Calculated properties

* epsilon-indium(II) selenide, under uniaxial strain of -3% in the [0001] direction: DFT (LDA) mean atomic volume 27.2 Å³/atom
* W₅Ta [Cmmm, no. 65], under uniaxial strain of -1.2% in the [001] direction: DFT (r2SCAN) unit-cell parameter a 4.525 Å, unit-cell parameter b 9.601 Å, c-axis lattice parameter 4.450 Å, density ρ 18.90 g/cm3, average nearest-neighbor distance ⟨dNN⟩ 2.731 Å, smallest first-neighbour distance of tantalum 2.748 Å
* Pb₂Se₃S [Pm, no. 6]: DFT (r2SCAN) formation energy -0.37 eV/atom
* GaB₂N₃ [P3m1, no. 156]: HSE12 calculated Eg^dir 5.591 eV
* NiFe₂Cr [P4/mmm, no. 123], under 2.5 GPa pressure: MACE-MPA-0 (machine-learned potential) (remark: without LO-TO splitting) highest-frequency Γ mode without LO–TO splitting 270 cm⁻¹
* IrSbP [P21/c]: hybrid DFT (HSE06) calculated energy gap 1.52 eV
* LuBa₂PO₆ [Fm3̄m, no. 225], (001) in-plane biaxial strain of +1.6%: PBEsol+D3(BJ) strain energy 6.228 meV/atom, mean in-plane stress σ∥ (positive = tensile) 5.149 GPa
* AlSe (aluminium monoselenide) [P6₃/mmc, no. 194]: r2SCAN+D3(BJ) mean atomic volume 23.5 Å³/atom
* Ba2RuZnO6 [Fm-3m], +2% uniaxial strain along [111], other dimensions held: CHGNet 0.3.0 (machine-learned potential) (remark: not the ground state) strain energy 3.005 meV/atom, uniaxial stress (tension positive) 3.394 GPa
* Zn₂CdMg [I4/mmm, no. 139]: hybrid DFT (HSE06) calculated energy gap 0.00 eV
* NiZnGe [Imma]: DFT-PBEsol lowest Γ-point phonon frequency excluding acoustic modes (imaginary reported as negative) -85.39 cm⁻¹
* PdAu2In [P4/mmm]: PET-OMAD-S (machine-learned potential) incompressibility 146 GPa
* BeO (beryllia) [P6₃/m, no. 176], under 4.5 GPa pressure: SG4 mean atomic volume 7.9 Å³/atom [expt.: BeO (P63mc) at ambient pressure: volume 6.90 Å³/atom (diffraction)]
* PbLi₂GeS₄ [I4̄2m, no. 121], +2.4% [001] uniaxial strain, lateral dimensions fixed: DD-r2SCANH calculated energy gap 3.42 eV [expt.: unstrained PbLi2GeS4 (tetragonal, I-42m): band gap 2.41 eV]
* AlNi₂La₂ [Immm, no. 71]: WC N(E) within ~0.2 eV of EF 0.794 states/eV per atom
* Ti2InC [P63/mmc]: PBEsol+DMFT max. long-lived d moment (PM state) 0.051 μB, largest instantaneous d-electron local moment 1.564 μB, quasiparticle mass enhancement 1/Z 1.140
* TaGeSi [I4mm, no. 107]: DFT (r2SCAN) ρ(300 K) 10.0 μΩ cm [expt.: TaGeSi (P6222): resistivity 60 μΩ cm (298 K)]
* Ta₂As₃P [P1, no. 1]: GAM mean atomic volume 17.0 Å³/atom
* tetragonal WO3 [P4/ncc]: DFT-PBEsol (remark: without LO-TO splitting) highest-frequency Γ mode without LO–TO splitting 1059 cm⁻¹
* SbAs₃S₂Se₄ [Cm, no. 8]: HSE06+D3(BJ) calculated energy gap 0.86 eV
* CaRbSbI₆ [P312, no. 149], (0001) in-plane biaxial strain of +0.75%: DFT (r2SCAN) mean atomic volume 48.8 Å³/atom
* InIr₂Y₂ [Immm, no. 71], (100) in-plane biaxial strain of -3%: PET-OMAD-S (machine-learned potential) (remark: without LO-TO splitting) highest-frequency Γ mode without LO–TO splitting 208 cm⁻¹
* Cu₂STe [R3m, no. 160]: DFT-PBEsol formation energy -0.09 eV/atom
* SrBaSe₂O₆ [R3̄, no. 148], under uniaxial strain of +0.5% in the [11̄00] direction: DFT (r2SCAN) strain energy 0.083 meV/atom, uniaxial stress (tension positive) 0.303 GPa